DFT results

At the r²SCAN+D3(BJ) level, ordered GaTe<sub>0.5</sub>S<sub>0.5</sub> (C2/m) shows an average volume per atom of 27 A^3/atom.

In the lab, unstrained Bi2SeO5 (Aem2) shows a volume of 15.91 Å³/atom (293 K, diffraction). According to r²SCAN+D3(BJ), α-Bi<sub>2</sub>SeO<sub>5</sub> ((100) plane strained biaxially by -1.6%) has an average volume per atom of 16 A^3/atom.

At the r2SCAN level, Pb<sub>6</sub>S<sub>2</sub>Se<sub>3</sub>Te (P2/m) shows a ΔH<sub>f</sub> of -0.6 eV per atom.

At the HSE06+D3(BJ) level, ordered TaTe<sub>1.5</sub>Se<sub>0.5</sub> (P-3m1) shows a computed band gap of 0.0 eV.

According to r2SCAN, ordered Mg<sub>0.75</sub>Zn<sub>0.25</sub>Te (P-43m) ((111) plane strained biaxially by +1.5%) has a strain energy of 3.357 meV atom⁻¹ and an average in-plane normal stress (+ tensile, − compressive) of 1.087 GPa.

At the r²SCAN+D3(BJ) level, Rb<sub>3</sub>WO<sub>3</sub>F<sub>3</sub> (R3) ([1-100]–[11-20] shear strain: +4.5%) shows a ⟨ε<sub>∞</sub>⟩ of 2.410 and a n<sub>∞</sub> (orientational average) of 1.553.

At the WC level, AlIn<sub>5</sub>P<sub>6</sub> (P-31m) shows a DOS near E<sub>F</sub> (about ±0.4 eV) of 0.369 states/eV per atom.

According to LDA, CaYS2 (P4/mmm) has a min. optical phonon freq. at Γ (imag. as negative) of 123.8 cm-1.